DFT results

DFT (PBE) gives Nb<sub>2</sub>Mo<sub>2</sub>Fe<sub>3</sub> [P6/mmm, hexagonal] a volume of 14.2 Å³/atom.
DFT (r2SCAN) predicts that MoBe<sub>22</sub> [Fd-3m, cubic] has a volume of 8.4 Å³/atom.
DFT (r2SCAN) gives BAsO<sub>3</sub> [Fdd2, orthorhombic] a volume of 17.6 Å³/atom.
DFT (r2SCAN) gives TiPtBe [Pnma] a volume of 13.6 Å³/atom.
DFT (r2SCAN) predicts that ZnVO3 [Pnma] has a volume of 11.5 Å³/atom.
DFT (r2SCAN) predicts that Ba<sub>2</sub>LaTaO<sub>6</sub> [R-3, rhombohedral] has a volume of 16.2 Å³/atom.
r2SCANh gives Li<sub>2</sub>BeGeO<sub>4</sub> [Pc, monoclinic] a volume of 9.2 Å³/atom.
DFT (r2SCAN) gives Cu<sub>3</sub>TaS<sub>4</sub> [P-43m, cubic] a volume of 18.6 Å³/atom.
DFT (r2SCAN) gives Sr<sub>2</sub>TaMoO<sub>6</sub> [P2<sub>1</sub>/m, monoclinic] a volume of 13.0 Å³/atom.
hybrid DFT (HSE06) gives Rb2KLuF6 [P21/c] a volume of 19.9 Å³/atom.
DFT (r2SCAN) predicts that AcTaO4 [P2/c] has a volume of 14.8 Å³/atom.
DFT (r2SCAN) predicts that CsMnSb<sub>2</sub> [I4/mmm, tetragonal] has a volume of 35.2 Å³/atom.
DFT (r2SCAN) gives LiPdBe [P4mm] a volume of 13.0 Å³/atom.
DFT (r2SCAN) gives IrTcF<sub>8</sub> [C2/c, monoclinic] a volume of 12.9 Å³/atom.
DFT (r2SCAN) predicts that Si7P3H13 [R3] has a volume of 23.2 Å³/atom.
DFT (r2SCAN) gives Co3Al [Pm-3m] a volume of 11.5 Å³/atom.
DFT (r2SCAN) gives CrSbO<sub>3</sub> [Pnma, orthorhombic] a volume of 11.3 Å³/atom.
r2SCAN+U gives Fe<sub>2</sub>Cr<sub>3</sub>O<sub>12</sub> [Pbcn, orthorhombic] a volume of 14.7 Å³/atom.
DFT (PBE) gives Lu<sub>2</sub>Pt<sub>2</sub>In [P4/mbm, tetragonal] a volume of 21.4 Å³/atom.
r2SCAN+U gives LiV2SiO6 [C2] a volume of 10.2 Å³/atom.
DFT (r2SCAN) gives Ta<sub>2</sub>V<sub>3</sub>Os<sub>2</sub>Si [Pm, monoclinic] a volume of 14.6 Å³/atom.
DFT (r2SCAN) gives YbTaO<sub>2</sub>N [Pnma, orthorhombic] a volume of 12.1 Å³/atom.
r2SCAN+U+rVV10 gives MoCl<sub>3</sub> [R32, rhombohedral] a volume of 23.7 Å³/atom. Experimentally, MoCl3 (C2/c) has a volume of 22.32 Å³/atom (diffraction).
r2SCAN+U predicts that AlTiTaO<sub>6</sub> [P4<sub>2</sub>nm, tetragonal] has a volume of 10.3 Å³/atom.
DFT (r2SCAN) predicts that Na<sub>2</sub>S<sub>2</sub>O<sub>7</sub> [C2, monoclinic] has a volume of 15.0 Å³/atom. Measurements on Na2S2O7 (P-1) find a volume of 12.47 Å³/atom (diffraction).
r2SCAN+D4 predicts that SbBr<sub>3</sub>Cl<sub>6</sub> [C2, monoclinic] has a volume of 38.3 Å³/atom.
DFT (PBE) gives KMoO<sub>3</sub> [Pm-3m, cubic] a volume of 12.3 Å³/atom.
DFT (r2SCAN) gives LiCaMn<sub>6</sub>O<sub>8</sub> [Fm-3m, cubic] a volume of 10.6 Å³/atom.
DFT (r2SCAN) predicts that BaCuSi<sub>2</sub>O<sub>6</sub> [P4/mmm, tetragonal] has a volume of 14.2 Å³/atom. Experiment gives BaCuSi2O6 (I41/acd) a volume of 14.07 Å³/atom (293 K, diffraction).
r2SCAN+rVV10 predicts that La2CCl2 [R-3m] has a volume of 26.1 Å³/atom.
DFT (r2SCAN) gives IrPdPt<sub>7</sub>Pb [I4/mmm, tetragonal] a volume of 15.9 Å³/atom.
hybrid DFT (HSE06) gives LiNiMn2F7 [P-1] a volume of 12.0 Å³/atom.